Formula, Symmetry, System, Theory, Result, lab value
Ge3Si, P3m1, -, DFT-r2SCAN, cell volume per atom 22 Å3/atom, -
trifluorophosphine, Pna21, -, r2SCAN+rVV10, calculated band gap Eg 5.9 eV, -
Ca2P4Th3, R-3m, -, DFT-r2SCAN, E_form -1.5 eV/atom, -
Co3Mn7O11, P21, -, r2SCAN+U, net spin moment 0.0 Bohr magnetons per atom, -
CdMg11O12, P-3m1, temperature: 300, DFT-r2SCAN, "largest eigenvalue of κ_lat (r2SCAN, phonon BTE, T = 300 K) 22.47 W/m-K; isotopically pure average lattice thermal conductivity at 300 K (r2SCAN, BTE) 19.83 W/m-K; four-phonon (4ph) share of scattering among the phonons responsible for heat transport at 300 K from the Peierls–Boltzmann equation in r2SCAN 9.0 %; mean free path above which phonons carry half of the heat at 300 K (Boltzmann transport, r²SCAN) 14.4 nm; κph,a (300 K, r2SCAN BTE) 22.47 W/m-K; phonon thermal conductivity along b at 300 K from r²SCAN Boltzmann transport calculations 22.47 W/m-K", -
IrLa2O6Rh, C2/m, -, DFT-HSE06, calculated Eg^dir 1.87 eV, -
HfO4Ra2, I4/mmm, -, DFT-HSE06, E_form -3.1 eV/atom, -
NaLa2Ga3GeAs4O2, P21/m, temperature: 300, Boltzmann equation in r2SCAN, "lattice thermal conductivity (κxx + κyy + κzz)/3 at 300 K (r2SCAN, BTE) 4.09 W/m-K; κ_lat along the lowest-conductivity axis (T = 300 K, r²SCAN) 1.33 W/m-K; lattice thermal conductivity anisotropy κ_max/κ_min at 300 K (r2SCAN) 4.3; mode-averaged phonon linewidth normalized by frequency at 300 K with the r2SCAN meta-GGA 1.4 %; fractional contribution of intermode tunnelling to κph at T = 300 K from the phonon Boltzmann equation in r2SCAN 6.64 %", -
α-antimony(III) telluride, -, -, r2SCAN with spin-orbit coupling, Eg (r2SCAN+SOC) 0.13 eV, -
GaS8V4, F-43m, -, DFT-r2SCAN, cell volume per atom 18 Å3/atom, volume = 17.34 Å³/atom (diffraction)
RuOs2Al2Ge3, P-4n2, -, DFT-HSE06, calculated Eg^dir 1.08 eV, -
MgNiO2, P4/mmm, -, r2SCAN+U, bulk modulus B0 189 GPa, -
Zn3Si2As6H4, Fdd2, -, r2SCANh, E_form -0.2 eV/atom, -
GaGe2SbTe6, R3, "temperature: 600, bands: hse06, carriers: holes, doping: 19", r2SCAN's bands fitted to HSE06's (with spin-orbit coupling), SOC-included HSE06 gap of the input bands 0.67 eV, -
Al4GeSiTe2, I-42m, -, r2SCAN+rVV10, bulk modulus B0 59 GPa, -
O6PbSr2Ti (100), P21/c, -, DFT-r2SCAN, surface energy per unit area 1.1 J/m², -
Ag2O10PTi2V (001), Pna21, -, r2SCAN+rVV10, surface energy per unit area 0.9 J/m², -
anti-ThCr2Si2-type BiLa2O2, -, -, DFT-PBEsol, cell volume per atom 23 Å3/atom, -
Ruddlesden–Popper Sr3V2O7, I4/mmm, "double counting: following, bands: r2scan, kelvin: 600", r2SCAN+DMFT at 600 K, change in resistivity ρ on lowering the assumed scattering rate from Γ to Γ/10 65 %, -
BeGeN2, Pna21, -, DFT-r2SCAN, calculated Eg^dir 4.14 eV, "BeGeN2 (Pmc21): band gap = 4.9 eV (powder, diffuse reflectance)"
hexagonal YGaO3, P63cm, "temperature: 300, mass of: Ga, mass: 114.8", "Boltzmann equation in r2SCAN, with Ga's mass set to 114.8", "r2SCAN Boltzmann-transport lattice thermal conductivity κ_lat at 300 K, averaged over x, y and z, with the mass of one element artificially changed 10.62 W/m-K; largest eigenvalue of κ_lat (r2SCAN, phonon BTE, T = 300 K, one element's mass altered) 13.30 W/m-K; lattice thermal conductivity along the least conductive direction at 300 K (BTE, r2SCAN, one element's atomic mass modified) 9.28 W/m-K; ratio of κph along the most conductive direction to that along the least conductive at 300 K with one element assigned a different mass (Boltzmann transport, r²SCAN meta-GGA) 1.43; isotopically pure average lattice thermal conductivity at 300 K (r2SCAN, BTE, one element's mass changed) 10.72 W/m-K; mean relative phonon linewidth at 300 K (BTE, r2SCAN, one element's mass changed) 2.68 %", -
stannite-type Cu2SiTe4Zn, -, "temperature: 600, bands: hse06, carriers: electrons, doping: 19", "strained cells' levels (r2SCAN, without spin-orbit coupling)", deformation potential Ξ of the conduction band 4.1 eV, -
CA2, C2/c, -, Slack's formula on r2SCAN's elastic constants, phonon thermal conductivity at T = 300 K (Slack model) 3.3 W/m-K, -
BaGa2La2O8Pb, P-1, -, DFT-HSE06, calculated band gap Eg 4.8 eV, -